PBE0@PBE predicts that cubic BaZrO₃ has a calculated minimum direct energy gap of 5.954 eV. Experimentally, it has a smallest direct gap of 4.89 eV (cubic perovskite, UV-visible transmittance).
optB88-vdW predicts that Ge3BrI5 (P3m1) has a calculated minimum direct energy gap of 1.670 eV.
HSE03 predicts that orthorhombic Ga₂Al₃Sb₄As (Imm2, No. 44) has a calculated minimum direct energy gap of 1.061 eV.
r2SCAN+rVV10 gives rhombohedral In₃Ga₂P₂As₃ (R3m, No. 160) (+0.5% biaxial strain in the (0001) plane) a calculated minimum direct energy gap of 0.305 eV.
r2SCAN+D4 predicts that tetragonal ZnGaAlSe₄ (I-4, No. 82) has a calculated minimum direct energy gap of 2.545 eV.
GW (G0W0@PBE) gives rutile-type SiO₂ (+1.5% shear strain between [110] and [001]) a calculated minimum direct energy gap of 7.851 eV. In experiments on unstrained SiO2 (P42/mnm), the optical gap is 8.75 eV (single crystal, 290 K, optical absorption threshold).
DFT-PBE predicts that hexagonal Zn₂InGaO₅ (P6₃/mmc, No. 194) (+4.5% biaxial strain in the (0001) plane, other dimensions held) has a calculated minimum direct energy gap of 0.961 eV. Experimentally, unstrained Zn2InGaO5 (P63/mmc) has a band gap of 3.16 eV (powder, diffuse reflectance).
DFT (LDA) predicts that trigonal Al₄Te₂SeS (P3m1, No. 156) (on the lattice of Ga4Te2SeS) has a calculated minimum direct energy gap of 0.719 eV.
DFT-PBEsol predicts that orthorhombic Lu₂TaNbO₈ (Immm, No. 71) (+1.2% uniaxial strain along [001]) has a calculated minimum direct energy gap of 2.403 eV.
DFT-PBEsol predicts that trigonal CaMg₂Sb₂ (P-3m1, No. 164) has a calculated minimum direct energy gap of 1.363 eV.
DFT-PBE gives orthorhombic LuScInN₃ (Imm2, No. 44) a calculated minimum direct energy gap of 1.549 eV.
DFT-r2SCAN gives rhombohedral Bi₂Te₃ (R-3m, No. 166) (-0.5% biaxial strain in the (0001) plane) a calculated minimum direct energy gap of 0.473 eV. As measured, unstrained Bi2Te3 (R-3m) has a smallest direct gap of 0.18 eV.
DFT (LDA) predicts that monoclinic Ge₂SSe (P2₁/m, No. 11) has a calculated minimum direct energy gap of 0.920 eV. In experiments on Ge2SSe (alloy, Pnma), the smallest direct gap is 1.38 eV (polarised absorption and photoreflectance).
PW91 predicts that monoclinic In₄P₃As (Cm, No. 8) (remark: doubtful: the gap is so narrow that the bands may be crossed or inverted) has a calculated minimum direct energy gap of 0.096 eV.
DFT-r2SCAN predicts that rhombohedral GaAlAsSb (R3m, No. 160) has a calculated minimum direct energy gap of 0.731 eV.
HSE06@PBE gives monoclinic SnGeSi₄N₈ (Pm, No. 6) (+1.5% uniaxial strain along [001]) a calculated minimum direct energy gap of 4.200 eV.
DFT (LDA) predicts that Bi5SbSe2Te7 (P3m1) (+0.5% biaxial strain in the (0001) plane) (remark: doubtful: the gap is so narrow that the bands may be crossed or inverted) has a calculated minimum direct energy gap of 0.070 eV.
PBE0 gives Ge3Si (P-6m2) (+2% uniaxial strain along [0001]) a calculated minimum direct energy gap of 1.599 eV.
MS2 predicts that orthorhombic Ge₂ZrHfO₆ (Amm2, No. 38) has a calculated minimum direct energy gap of 3.145 eV.
PBE+D3 gives orthorhombic Sr₂Ca₂Sb₂O (Imm2, No. 44) a calculated minimum direct energy gap of 0.954 eV.
DFT (LDA) predicts that a nanosheet of WMoSe₄ (+1.6% uniaxial strain along a shortest lattice vector) has a calculated minimum direct energy gap of 1.510 eV.
DFT-HSE06 gives orthorhombic Pb₂ZrTiO₆ (Pmm2, No. 25) a calculated minimum direct energy gap of 3.617 eV.
DFT-PBE gives Pb2SiSe4 (P21/c) a calculated minimum direct energy gap of 1.864 eV.
GW (G0W0@PBE) gives cubic Mg₃CTe (Pm-3m, No. 221) (-1.2% biaxial strain in the (001) plane) a calculated minimum direct energy gap of 1.055 eV.